First-principles data

PET-OMat-S (machine-learned potential) run on CuTi₄InSe₈ (I-4m2, No. 119), neutral Vac(Se) (next to 1 Cu and 3 Ti), 28-atom cell, from the pure elements finished: defect formation enthalpy ΔH_f = 3.31 eV
r²SCAN+rVV10 run on La2FeAlO6 (C2/m), Si substituting for Al, 1 in 4 (remark: not the ground state; doubtful: it includes the strain energy of another functional's geometry) finished: substitution energy = 1.10 eV
r2SCAN run on Mg₅Rh₆Bi (C2/m, No. 12), neutral Vac(Mg) (site 1 of 3), 36-atom cell, from the pure elements finished: defect formation enthalpy ΔH_f = 3.20 eV
PBEsol run on RuPS (P2₁/c, No. 14) finished: cell length a = 5.704 angstrom, lattice constant b = 5.732 angstrom, lattice constant c = 5.775 angstrom, crystal density = 6.178 g cm⁻³, mean NN distance = 2.259 angstrom, conventional unit cell angle β = 110.9 ° [experiment: density = 6.04 g/cm³ (arsenopyrite type, 298 K, X-ray density)]
r2SCAN run on anti-CdI2-type Ti₂O, Nb(Ti), 1 in 18 finished: cell length a = 2.962 angstrom, lattice constant c = 4.839 angstrom, average distance from the dopant site to its 3 nearest neighbors = 2.212 angstrom, relative change in mean atomic volume = 0.727 %
HSE06 run on WAs2 (C2/m), Ta substituting for W, 8.33% Ta finished: DOS near E_F (about ±0.4 eV) = 0.314 states/eV per atom
LMBJ run on Al₅Ga₃N₄P₄ (P1, No. 1) finished: directionally averaged hole effective mass (harmonic mean) = 0.512 m_e
vdW-DF2 run on AsP (P2₁/m, No. 11), two-dimensional structure, 4 layers finished: computed E_g^dir = 0.559 eV [experiment: bulk P0.5As0.5 (alloy, Cmce): band gap = 0.26 eV (absorption edge from polarised infrared reflection)]
r2SCAN run on MnIr₂Ni₆ (P-1, No. 2) (remark: not the ground state) finished: cell length a = 4.408 angstrom, lattice constant b = 4.470 angstrom, lattice constant c = 5.690 angstrom, crystal density = 12.35 g cm⁻³, mean NN distance = 2.475 angstrom, minimum distance between any two atoms = 2.433 angstrom
r2SCAN run on Zr₅Te₄ (I4/m, No. 87), Cd(Zr) (12-fold site), 1 in 15 finished: substitution energy = 1.08 eV
r2SCAN run on TiNb₂Ga₃ (P2/m, No. 10) finished: DOS near E_F (about ±0.4 eV) = 0.448 states/eV per atom
r²SCAN+D3(BJ) run on NbSe₂ (P6₃/mmc, No. 194), Bi(Se) (site 2 of 2), 1 in 32 (remark: doubtful: the cells may differ in a second way, such as a distortion that only some of them made, so their differences needn't come from the stated change) finished: DOS near E_F (about ±0.4 eV) = 0.595 states/eV per atom